- AlB2-type BaGa2, r2SCAN structure: GGA-PBEsol average Fermi velocity 4.19 ×10⁵ m/s
- isolated system of one neutral neon atom and one neutral yttrium atom, lowest electronic state found, head-on collision, by centre-of-mass energy: scalar-relativistic Hartree-Fock (remark: not checked against measurements) distance of closest approach at 1000 eV 0.4653 Å, distance of closest approach at 3000 eV 0.3034 Å
- the reaction Ti(CH3CH(CH3)O)2N* + H* → Ti(CH3CH(CH3)O)N* + CH3CH(CH3)OH* on N/Ti-terminated TiN(100): r2SCAN+rVV10//rev-vdW-DF2 (remark: the same calculation in rev-vdW-DF2 missed its lab check; the saddle is only one stage's, and another may be higher; DFT didn't follow the whole path) energy barrier measured from the isolated adsorbed reactants 2.06 eV
- corundum V2O3 (R-3c): rev-vdW-DF2 (remark: open d shells are described poorly without a U) volume per atom 10 Å^3/atom; vs experiment: volume 9.86 Å³/atom (diffraction)
- wurtzite GaN with compensating vacancies on 4.17% of the cation sites and compensating vacancies on 4.17% of the N sites, stress-free, Ga46N46 cell, uniform polarization reversal through the layered hexagonal structure: DFT-LDA (remark: not checked against measurements) switching barrier E_b 365.3 meV per formula unit, energy of the switched state referenced to the as-built state, dopants staying on the same sites 0.1 meV per formula unit
- third transition state of the Ge-Sn cleavage reaction in the aqueous etching of GeSn by HF (modeled with the GeH2(OH)-SnH3 cluster), 3 further explicit waters, etchant at 1 mol/L, associative path; at this point: H transfer: B3LYP-D4/C-PCM distance between the central Ge and the leaving Sn 4.651 Å, imaginary frequency magnitude 1289 1/cm
- W in place of one Co atom 0.1 Å below the Co/Si-terminated CoSi(100) surface: BEEF-vdW on rescaled rev-vdW-DF2 geometries (remark: the same calculation in rev-vdW-DF2 missed its lab check on pure metals) impurity segregation energy, E(this site) − E(same site type 4.3 Å deep) -0.30 eV
- Si(100)-(2×1) with two Cl atoms per dimer, one at each end, surface Si atom (bonded to Cl and 3 Si, and to N of the adsorbate; 1.8 Å below the adsorbate-free surface's top heavy atom) beside intact adsorbed BuNH2, coverage 0.85 per nm²: PBEsol ΔSCF on r2SCAN+rVV10 geometries Si 2p3/2 BE (vs. E_vac of the adsorbate-free surface, one-point calibration to experiment) 106.13 eV, ΔE_B(Si 2p3/2) relative to the substrate line 1.12 eV
- P21/c ZrO2 with 6.25% of the cations replaced by In and 6.25% by Nb, stress-free, one quasi-random Zr28In2Nb2O64 cell: r²SCAN (remark: not checked against measurements) one third of the trace of the optical dielectric tensor 4.92
- Pd on Se's site in free-standing monolayer 2H-MoSe2: r2SCAN+rVV10+SOC (remark: such values missed their lab check) (0/-1) thermodynamic transition level above the valence band edge 1.51 eV, (0/-1) thermodynamic transition level below the conduction band edge -0.05 eV, Fermi-level position of the 0/-1 charge-state transition, with the vacuum level as zero -3.97 eV
- model SiOCH: methylated a-SiO2, 2.8 Si-CH3 nm⁻², 1.4 OH nm⁻², reaction O-H* + Ru(dmpd)2 → O-Ru(dmpd)* + Hdmpd (Ru(dmpd)2 = bis(2,4-dimethylpentadienyl)ruthenium) at a full inhibitor layer of (dimethylamino)trimethylsilane (bound by SiMe3(NMe2) + H* → SiC3H9* + C2H7N; 0.7 per nm²), 1.45 nm² cell, gas at 10 Pa: transition-state theory on r2SCAN+rVV10 (remark: not checked against measurements; one patch of a glass that a learned potential made; the slab may have a lower form; with estimated vibrations) log10 of the desorption rate constant of the gaseous product in s⁻¹ at 250 °C 11.2, lg of the reactive collision probability at the surface at 250 °C -14.5
- acetylacetone (enol) adsorbed on Ir(111), with a quarter layer of O in fcc hollows (2×2), coverage 0.98 per nm², intact: r2SCAN+rVV10 (remark: a bond of the surface opens) shortest C-Ir bond length between adsorbate and surface 2.16 Å, shortest O-Ir bond length between adsorbate and surface 2.13 Å, shortest C-O bond length between adsorbate and surface 1.35 Å, largest C-O bond length change upon adsorption 0.202 Å, largest-magnitude change in C-C bond length on adsorption (signed) 0.162 Å, largest O-H bond length change upon adsorption -0.023 Å